Simulation summary

Formula  Space group  System  Functional  Remark  Result  expt.
SrI2  Fd-3m, cubic  -  r2SCAN+rVV10  -  E_form -1.92 eV atom⁻¹  SrI2 (Pbca): formation enthalpy -562 kJ/mol (quoted from a thermochemical compilation)
InIr2NbS6  R3, rhombohedral  -  r2SCAN+rVV10  -  net magnetic moment μ 0.00 μB per atom  -
Be2SeS  Pna21  -  HSE06  -  net magnetic moment μ 0.00 μB per atom  -
CrFeNi2  P4/mmm, tetragonal  double counting: fixed, kelvin: 600  PBEsol+DMFT at 600 K with a fixed double counting  -  magnetic-ion contribution to the states at the poorer edge of the DMFT gap (0 if there is no gap or a wide band sets it) 0.0 %  -
Sc7BCl12  R-3  -  PBE  -  highest magnetic moment on any atom 0.16 Bohr magnetons; magnetisation μ0M 0.04 T; absolute spin polarisation at the Fermi level 18 %; energy by which FM order is favored over the best competing order 1 meV per magnetic atom  -
Ni(OH)2  Pmn21, orthorhombic  -  a study of an altermagnet's splitting in HSE06 (with r2SCAN+U+rVV10's k-mesh correction)  from a coarse k-mesh  average altermagnetic splitting ⟨ΔE⟩ from HSE06 0.075 eV  -
CoP2O7  P21, monoclinic  -  r2SCAN+U  -  net magnetic moment μ 0.00 μB per atom  -
Rb2AgFeF6  Fm-3m, cubic  -  PBE  -  net magnetic moment μ 0.00 μB per atom  -
InBr  Pm-3m, cubic  -  HSEsol  -  calculated smallest valence-to-conduction band separation at the same k-point 1.24 eV; ρ 5.46 g cm⁻³; signed distance to the hull of all other phases (positive above) 49 meV/atom  InBr (Cmcm): smallest direct gap 2.33 eV (2 K, polarised reflection); InBr (orthorhombic, Cmcm): density 4.96 g/cm³ (298 K)
NaBF4  Pmn21, orthorhombic  -  HSE06  -  calculated smallest valence-to-conduction band separation at the same k-point 10.25 eV; ρ 2.40 g cm⁻³; signed distance to the hull of all other phases (positive above) -188 meV/atom  NaBF4 (phase not stated): density 2.47 g/cm³ (298 K, orthorhombic crystals)
sulvanite Cu3VS4  P-43m, cubic  -  PBE  -  E_form -0.62 eV atom⁻¹  -
TlAgS2  Pna21, orthorhombic  -  HSE06  -  calculated smallest valence-to-conduction band separation at the same k-point 0.48 eV  -
SrCdSiS4  I-4, tetragonal  -  r²SCAN  -  ρ 3.52 g cm⁻³; signed distance to the hull of all other phases (positive above) 16 meV/atom; cohesive energy (E_coh) 4.06 eV atom⁻¹  SrCdSiS4 (orthorhombic): density 3.559 g/cm³ (single crystal, calculated from X-ray cell)
Mn3Fe3Si2P  P-62m  transition: Curie  PBE linear response, Monte Carlo  -  TC (linear response) 1009 K  -
GdGa2  P63/mmc, hexagonal  -  PBE  -  V/N 21.7 Å³/atom  GdGa2 (P6/mmm): volume 21.30 Å³/atom (diffraction)
Tl3MoBr5  C2/m, monoclinic  -  r2SCAN+U  -  V/N 36.3 Å³/atom  -
YGa2  Fd-3m, cubic  -  r²SCAN  -  ρ 6.53 g cm⁻³; signed distance to the hull of all other phases (positive above) 146 meV/atom; cohesive energy (E_coh) 3.89 eV atom⁻¹; DOS at the Fermi level 0.35 per eV per atom  -
chalcopyrite CuAlS2  -  -  DD-r2SCANH with spin-orbit coupling  -  calculated E_gap 3.47 eV  band gap 3.49 eV (chalcopyrite, 300 K, direct, electroreflectance)
Li4CoFe3O8  P1, triclinic  -  r2SCAN+U  -  V/N 11.0 Å³/atom  -
KIrS2  R-3m, rhombohedral  -  PBE  -  calculated E_gap 1.16 eV  -
Li2Ce2Si3  Cmcm, orthorhombic  -  PBE  -  net magnetic moment μ 0.17 μB per atom  -
TiFe6Ga6  P6/mmm  -  r²SCAN  -  net magnetic moment μ 1.03 μB per atom  -
LaMnGa  P-62m, hexagonal  -  r²SCAN  -  E_form -0.41 eV atom⁻¹  -
MnCoZnGe  F-43m  -  r²SCAN  -  net magnetic moment μ 1.01 μB per atom  -
double perovskite Sr2MgWO6  I4/m, tetragonal  -  r2SCAN+rVV10  -  V/N 12.2 Å³/atom  -
NaMn3O6  C2/m, monoclinic  -  r2SCAN+U  -  ρ 3.81 g cm⁻³  -
AlPO3  R-3, rhombohedral  -  r2SCAN+rVV10  -  bulk modulus B0 65 GPa  -
Mn4Fe4Co7Si5  R3m, rhombohedral  -  r²SCAN  -  ρ 7.53 g cm⁻³; signed distance to the hull of all other phases (positive above) 23 meV/atom; cohesive energy (E_coh) 4.79 eV atom⁻¹; DOS at the Fermi level 0.40 per eV per atom  -
Ni2CoGaSe4  Cm, monoclinic  -  r²SCAN  -  V/N 20.9 Å³/atom  -
WCuB  Cmcm, orthorhombic  -  PBE  -  E_form -0.09 eV atom⁻¹  -
Li4Mo3O8  R3m, rhombohedral  -  PBE  -  ρ 5.12 g cm⁻³; signed distance to the hull of all other phases (positive above) 24 meV/atom; cohesive energy (E_coh) 5.39 eV atom⁻¹  -
cubic CsSnBr3  Pm-3m, cubic  -  G0W0 from r2SCAN, before the exciton  -  calculated fundamental gap from G0W0 without electron–hole interaction 1.19 eV  -